DFT results

MgCd3Se3Te (space group P3m1, No. 156) (with the lattice vectors of MgZn3Se3Te) was studied in evGW0@r²SCAN, where its theoretical band gap equals 1.7 eV. MgCd2ZnSO3 (space group Pm, No. 6) (+1.6% axial strain along [010] at fixed cross-section) was studied in r²SCAN+rVV10, where its energy relative to the unstrained cell equals 1.728 meV/atom and its uniaxial stress, positive in tension equals 2.202 GPa. Within M08-HX, In4GaAl3P8 (space group P-4m2, No. 115) is found to have a theoretical smallest direct gap of 4.341 eV. Within DFT-PBEsol, LaRh2B2O (space group I4/mmm) (+3% shear strain between [110] and [001]) is found to have a density of states within about 0.2 eV of the Fermi level of 0.357 states/eV per atom, an energy relative to the unstrained cell of 3.265 meV/atom and a shear stress of 2.794 GPa. WNbSiN (space group Pmm2, No. 25) was studied in DFT-PBEsol, where its bulk modulus equals 252 GPa. Within GAM, MnGaGe (space group P4/nmm, No. 129) is found to have a volume of 16 Å³/atom. Within DFT-HSE06, Heusler Co2FeSi (under uniaxial strain of -3.6% in the [001] direction) is found to have a theoretical band gap of 0.0 eV. Lu2Ga2P2SbAs (space group P2, No. 3) was studied in DFT-r2SCAN, where its volume equals 23 Å³/atom. Within PET-OMat-S+D3(BJ) (machine-learned potential), Cd3Hg2S4Te (space group R3m, No. 160) is found to have an elastic constant C44 of 11.56 GPa, a Poisson's ratio (Hill average) of 0.383, a longitudinal speed of sound in a polycrystal of 3.390 km/s, a transverse speed of sound in a polycrystal of 1.474 km/s and an elastic Debye temperature of 164.9 K. Within DFT-r2SCAN, Sr2GeAl7 (space group P-4m2) is found to have a volume of 22 Å³/atom. Na2TaBiO6 (space group R3) was studied in DD-r²SCANH, where its theoretical smallest direct gap equals 3.623 eV. Within LAK, Ti4ZnPd (space group Cmmm, No. 65) is found to have a theoretical band gap of 0.0 eV. Within DFT-PBEsol, w-boron nitride (space group P63mc, No. 186) (-4.5% axial strain along [11-20] at fixed cross-section) is found to have a theoretical smallest direct gap of 7.789 eV. Experimentally, BN (hexagonal (layered), P63/mmc) has a smallest direct gap of 6.42 eV (film, 300 K, photocurrent excitation spectroscopy). Within DFT-HSE06, TaTi2SiC4 (space group P3m1, No. 156) (-2.4% axial strain along [0001] at fixed cross-section) is found to have a density of states within about 0.2 eV of the Fermi level of 0.191 states/eV per atom, an energy relative to the unstrained cell of 7.090 meV/atom and a uniaxial stress, positive in tension of -7.513 GPa. NaMgZnBO3Br2 (space group R3, No. 146) was studied in vdW-DF-cx, where its energy of formation equals -2.1 eV/atom. Within r²SCAN+rVV10, Ba2LaRuO6 (space group P-1, No. 2) (ε_biax = +1% in the (100) plane, all other strains zero) (remark: not the ground state) is found to have a theoretical band gap of 1.0 eV. W3Mo (space group Cmmm, No. 65) was studied in DFT-r2SCAN, where its phonon-limited resistivity at 300 K equals 6 μΩ cm. ZrTiTe4 (space group P2/m, No. 10) (biaxially strained by +2.4% in the (100) plane) was studied in rVV10, where its density of states within about 0.2 eV of the Fermi level equals 0.416 states/eV per atom, its energy relative to the unstrained cell equals 8.587 meV/atom and its mean in-plane stress, positive in tension equals 1.918 GPa. Within AM05, LaPdAs (space group F-43m) is found to have a bulk modulus of 93 GPa. Within DFT-r2SCAN, Rb4SSe (space group P4/mmm, No. 123) (biaxially strained by -1% in the (001) plane) is found to have a lowest optical phonon at the zone centre (negative if imaginary) of 50.62 cm⁻¹, a mean electronic relative permittivity of 3.052, a long-wavelength refractive index (mean over directions) of 1.747 and a birefringence (extraordinary less ordinary index) of 0.002. KSeO2F (space group P21/m) (+1.6% uniaxial strain along [100], other dimensions held) was studied in GW (G₀W₀@r²SCAN), where its theoretical band gap equals 7.2 eV. Within DFT-r2SCAN, LaHfRh2 (space group P4/mmm) is found to have a resistivity times mean free path, ρλ (in the basal plane) of 11.31 10⁻¹⁶ Ω m² and a resistivity times mean free path, ρλ (along c) of 10.81 10⁻¹⁶ Ω m². MgNa2SiSe4 (space group I-42m, No. 121) was studied in DFT-HSE06, where its volume equals 28 Å³/atom. trigonal Se (space group P3121) (+2.25% shear strain between [0001] and [1-100]) was studied in DFT (LDA) (remark: doubtful: it relaxed to a cell whose proportions differ from the given one's by over 8%), where its theoretical smallest direct gap equals 0.176 eV. Measurements on unstrained Se (P3221) find a smallest direct gap of 1.95 eV (at an unstated temperature).